- LuScSi2O7 (#5): r2SCAN meta-GGA cell volume per atom 12.0 Å^3/atom
- rutile VO2 (P42/mnm), +2.25% biaxial strain in the (110) plane: CHGNet 0.3.0 (machine-learned potential) (remark: doubtful: it relaxed to a cell whose proportions differ from the given one's by over 8%) cell volume per atom 10.6 Å^3/atom; vs expt.: unstrained VO2 (P42/mnm): volume = 9.77 Å³/atom (diffraction)
- ordered Cd0.5Hg0.5S0.5Se0.5 (#156), +1.5% uniaxial strain along [11-20]: Stillinger-Weber (force field) cell volume per atom 26.6 Å^3/atom
- TeSe5 (#5), C2 order with 17% unlike pairs: PET-OMAD-S+D3(BJ) (machine-learned potential) cell volume per atom 23.6 Å^3/atom
- Ca5Ni17Ge8 (#38): DFT (PBE) cell volume per atom 15.2 Å^3/atom
- rock-salt NaH: rev-vdW-DF2 cell volume per atom 13.9 Å^3/atom; vs expt.: volume = 14.53 Å³/atom (diffraction)
- ordered Si0.5Ge0.5 (#156), -1% uniaxial strain along [0001]: GFN1-xTB (tight binding) cell volume per atom 22.9 Å^3/atom
- Mn2FePtCu4 (#25): MACE-MPA-0 (machine-learned potential) cell volume per atom 13.1 Å^3/atom
- ordered GeS0.2Se0.2Te0.6 (#107): PET-OMAD-S (machine-learned potential) cell volume per atom 23.9 Å^3/atom
- Pb5Sn2S5Se2 (#160), +1.5% biaxial strain in the (10-10) plane: DFT (PBE) cell volume per atom 27.8 Å^3/atom
- Ga3N2As (#119), -3% biaxial strain in the (100) plane: DFT (PBE) cell volume per atom 14.6 Å^3/atom
- Sr2Hf2SiCl5 (#71), +1% biaxial strain in the (010) plane: MACE-MPA-0 (machine-learned potential) cell volume per atom 24.8 Å^3/atom
- Au4PbSiP2Bi2 (#38): PET-OMat-S (machine-learned potential) cell volume per atom 26.6 Å^3/atom
- Ca2CuFeO4 (#123), +2.4% biaxial strain in the (001) plane: DFT (PBEsol) cell volume per atom 12.0 Å^3/atom
- K2Br3 (R-3c): DFT (PBE) cell volume per atom 38.6 Å^3/atom
- Ba2TiZrO6 (Fm-3m): rigid-ion Morse (force field) cell volume per atom 13.7 Å^3/atom